Computed values

crystal, space group, system, functional, remark, result, measured
tetragonal Sr2CaGaN3, P4/mmm, +3.6% [110]/[001] shear strain, r²SCAN, -, avg. NN distance r_NN 2.161 Å; shortest bond length from Sr to its first coordination sphere 2.395 Å; largest Sr–ligand distance in the first coordination shell 2.690 Å, -
tetragonal SrLa2S2F4, I4/mmm, biaxially strained by +1% in the (001) plane, r²SCAN+rVV10, -, energy relative to the unstrained structure 1.722 meV atom⁻¹; mean biaxial stress (tension positive) 1.522 GPa, -
rhombohedral niobium (Nb), R-3m, -, r²SCAN, -, volume per atom 18.0 Å^3/atom, Nb (Im-3m): volume = 17.98 Å³/atom (diffraction)
trigonal germanium diselenide (GeSe2), P-3m1, -, vdW-DF3-opt2, -, volume per atom 22.7 Å^3/atom, -
tetragonal Ga3PSb2, I-4m2, -, GGA-PBEsol, -, highest Gamma-point phonon wavenumber of the calculated cell 316.2 cm^-1, -
tetragonal CuMg2GaS4, I-4, -, PBEsol+U, -, calculated band gap 2.17 eV, -
rhombohedral KLi4NBr2, R-3m, -, MACE-MPA-0 (machine-learned potential), -, C44 25.97 GPa; Poisson's ratio from the Hill-averaged bulk and shear moduli 0.242; polycrystalline longitudinal elastic wave velocity v_l 4.573 km s⁻¹; transverse sound velocity v_t of the polycrystalline aggregate 2.669 km s⁻¹; Debye temperature (elastic) 335.8 K, -
W2CoRh, Pmm2, -, GGA-PBEsol, -, calculated band gap 0.00 eV, -
tetragonal MnRh2Al3, P4/mmm, -, HSE, -, "near-Fermi-level density of states (DOS, window half-width ≈ 0.2 eV) 0.218 states/eV per atom; near-E_F spin polarization -29.10 %; isotropic shear modulus μ (Hill approximation) 95.20 GPa; Young's modulus E in the Hill approximation 233.7 GPa; C11 286.3 GPa; C12 68.16 GPa", -
monoclinic Sn2PbSi5, Cm, -, PET-MAD-S 1.6 (machine-learned potential), -, E_f 0.20 eV per atom, -
tetragonal Rh3Al5, P4mm, -, r²SCAN, -, mass per unit volume 6.285 g/cm3; avg. NN distance r_NN 2.601 Å; a-axis length 2.852 Å; lattice parameter c 14.41 Å; mean Rh-site bond distance (CN = 12) 2.698 Å, -
beta-gallium oxide, -, biaxially strained by +3% in the (010) plane, HSE, -, calculated band gap 3.75 eV, unstrained Ga2O3 (C2/m): band gap = 4.8 eV
AgAu, Pmma, -, GGA-PBEsol, -, volume per atom 16.8 Å^3/atom, -
tetragonal VAu5, P4/mmm, -, MACE-MPA-0 (machine-learned potential), not the ground state, E_f 0.00 eV per atom, -
Pb2CuO2F2, I4/mmm, -, SevenNet-l3i5 (machine-learned potential), -, E_f -1.45 eV per atom, -
wurtzite magnesium sulfide, -, hexagonal wurtzite as starting point, GGA-PBEsol, -, isotropic shear modulus μ (Hill approximation) 17.81 GPa; Young's modulus E in the Hill approximation 48.48 GPa; energy relative to the P42/mnm phase -29.22 meV atom⁻¹; Poisson's ratio from the Hill-averaged bulk and shear moduli 0.361; polycrystalline longitudinal elastic wave velocity v_l 6.279 km s⁻¹, -
rhombohedral InSbO3, R3m, pressurized to 6 GPa, SevenNet-0 (machine-learned potential), -, volume per atom 15.2 Å^3/atom, -
rhombohedral Lu2AsBi, R-3m, -, GGA-PBEsol, -, C13 55.88 GPa; C33 114.7 GPa; C44 63.29 GPa; Poisson's ratio from the Hill-averaged bulk and shear moduli 0.253; polycrystalline longitudinal elastic wave velocity v_l 3.539 km s⁻¹; transverse sound velocity v_t of the polycrystalline aggregate 2.036 km s⁻¹, -
cubic ScNbAl4, F-43m, -, GGA-PBEsol, -, volume per atom 16.5 Å^3/atom, -
cubic Er3InN, Pm-3m, -, HISS, -, "near-Fermi-level density of states (DOS, window half-width ≈ 0.2 eV) 0.339 states/eV per atom; near-E_F spin polarization 2.43 %; maximum local spin moment 3.017 Bohr magnetons", -
rhombohedral BeMg2Zn2Te5, R3m, -, PET-OMat-S (machine-learned potential), -, C44 14.56 GPa; Poisson's ratio from the Hill-averaged bulk and shear moduli 0.306; polycrystalline longitudinal elastic wave velocity v_l 3.721 km s⁻¹; transverse sound velocity v_t of the polycrystalline aggregate 1.966 km s⁻¹; Debye temperature (elastic) 210.4 K, -
rhombohedral Cu6TeSe6, R-3m, -, SevenNet-l3i5 (machine-learned potential), without LO-TO splitting, highest-frequency Γ mode without LO–TO splitting 204 cm^-1, -
trigonal ZrSSe, P3m1, pressurized to 3 GPa, r²SCAN+D3(BJ), -, volume per atom 22.4 Å^3/atom, -
orthorhombic La6Tl3In, Pmm2, -, r²SCAN, -, volume per atom 33.0 Å^3/atom, -
monoclinic Ga3BNAs3, Cm, -, MACE-MPA-0 (machine-learned potential), -, isotropic shear modulus μ (Hill approximation) 24.01 GPa; Young's modulus E in the Hill approximation 63.30 GPa; Poisson's ratio from the Hill-averaged bulk and shear moduli 0.318; polycrystalline longitudinal elastic wave velocity v_l 4.185 km s⁻¹; transverse sound velocity v_t of the polycrystalline aggregate 2.162 km s⁻¹; Debye temperature (elastic) 272.3 K, -
rhombohedral La2AsSe, R-3m, -, r²SCAN+D3(BJ)-ATM, -, calculated band gap 0.00 eV, -
hexagonal TeAsCl, P6_3mc, -2.4% [1-100] uniaxial strain, DD-RSH-CAM, -, calculated lowest direct bandgap 1.915 eV, -
trigonal BaPb2N2, P-3m1, -, r²SCAN, without LO-TO splitting, highest-frequency Γ mode without LO–TO splitting 470 cm^-1, -
monoclinic aluminum niobate, C2/m, -, r²SCAN, -, isotropic shear modulus μ (Hill approximation) 83.43 GPa; Young's modulus E in the Hill approximation 218.9 GPa; Poisson's ratio from the Hill-averaged bulk and shear moduli 0.312; polycrystalline longitudinal elastic wave velocity v_l 8.394 km s⁻¹; transverse sound velocity v_t of the polycrystalline aggregate 4.388 km s⁻¹, -
tetragonal Pd3Au, I4/mmm, pressurized to 8 GPa, HSE, without LO-TO splitting, highest-frequency Γ mode without LO–TO splitting 217 cm^-1, -
orthorhombic Rb2TlI3, Immm, biaxially strained by -1.5% in the (001) plane, HISS+SOC, without LO-TO splitting, highest-frequency Γ mode without LO–TO splitting 95 cm^-1, -
tetragonal TlInSeCl6, I-4, -1.6% [001] uniaxial strain, DFT-LDA, -, calculated band gap 1.57 eV, -